Simulation summary

Crystal & Space group & Case & experiment & Method & Remark & Work function [eV] \\
\hline
GdPd$_2$P$_2$ & #139 & (100) surface, 6.2 Å film & - & r²SCAN & - & 4.17 \\
ZrSeTe & #156 & freestanding sheet, 1 layer & - & PBE+D3(BJ) & doubtful & 4.87 \\
MgZr$_2$TiBi$_2$ & #71 & (100) surface, 6.3 Å film & - & LDA & doubtful: the cell's symmetry or starting geometry may have kept it from a lower structure & 3.65 \\
ZnAg$_3$ & #194 & (0001) surface, 11.6 Å film & - & r2SCAN+D4 & - & 4.66 \\
ordered Ta$_{0.5}$Nb$_{0.5}$ & #65 & (010) surface, 9.3 Å film & - & GGA-PBEsol & - & 4.73 \\
Co$_4$HfZrSi$_4$ & #12 & (010) surface, 3.7 Å film & - & RPBE & - & 4.29 \\
Sn$_4$As$_3$ & #166 & (10-11) surface, 10.6 Å film & - & GGA-PBEsol & - & 4.51 \\
Nb3V2N5 & Amm2 & (010) surface, 7.1 Å film & - & GGA-PBE & - & 3.93 \\
Ag$_3$Al & #59 & (100) surface, 4.6 Å film & - & GGA-PBEsol & doubtful & 4.45 \\
TaWS4 & Pmma & sheet, 4 layers & - & PBE+rVV10L & - & 5.88 \\
sodium iron arsenide & #129 & (100) surface, 9.8 Å film & NaFeAs (P4/nmm): work function = 2.45 eV (on the (001) face, by laser photoemission, on a cleaved crystal) & GGA-PBE & doubtful & 3.40 \\
ullmannite nickel antimony sulfide & - & (001) surface, 5.9 Å film & - & GGA-PBEsol & - & 4.61 \\